First-principles data

We ran r2SCAN+U on Ra2Cu2VF12 (space group P-1) (remark: the magnetic order is undecided) and found that its maximum atomic magnetic moment μ_max is 0.79 Bohr magnetons, its magnetization is 0.05 T and its magnetic energy difference ΔE = E_other − E_FM (lowest-energy other order) is -5 meV per magnetic atom. When spinel CoCr2O4 (space group Fd-3m) is calculated with r²SCAN, the mean atomic volume is 10.3 A^3/atom. In experiments on CoCr2O4 (Fd-3m), the volume is 10.34 Å³/atom (diffraction). We ran r²SCAN on Ca5B4TeO14 (space group P4/mnc) and found that its formation enthalpy is -2.76 eV per atom. We ran DFT (HSE06) on γ-Ti3O5 (space group C2/c) and found that its HSE06 starting-point band gap for G0W0 is 0.82 eV. We ran r²SCAN on HfZrSb (space group I4/mmm) and found that its mean atomic volume is 22.3 A^3/atom. We ran r²SCAN on Li2CaAl2Si2 (space group R-3m) and found that its calculated energy band gap is 0.00 eV. We ran r²SCAN on Cr2B3 (space group Cmcm) and found that its formation enthalpy is -0.37 eV per atom. When SrMn2Sb2 (space group I4/mmm) is calculated with the RPA on the volume (on r2SCAN's orbitals), the volume in the random-phase approximation is 26.29 A^3/atom. When ZrTiAs (space group I4/mmm) is calculated with PBEsol+DMFT at 600 K with a fixed double counting, the magnetic-ion contribution to the states at the poorer edge of the DMFT gap (0 if there is no gap or a wide band sets it) is 0.00 %. We ran r2SCAN+rVV10 on ReTeS (space group F-43m) and found that its density is 8.98 g cm⁻³, its energy above the lowest-energy combination of other phases is -30 meV/atom and its atomisation energy per atom is 4.97 eV per atom. When CaCu5-type YFe5 is calculated with r²SCAN, the bulk modulus B is 119 GPa. We ran r2SCAN+DMFT at 600 K with a fixed double counting, paramagnetic on Mn2PdB (space group Cmcm) (double counting: fixed, bands: r2scan, kelvin: 600) and found that its calculated paramagnetic-phase band gap from dynamical mean-field theory is 0.0 eV, its local magnetic moment at long times in dynamical mean-field theory is 2.59 Bohr magnetons and its largest equal-time local moment along one axis in DMFT is 3.07 Bohr magnetons.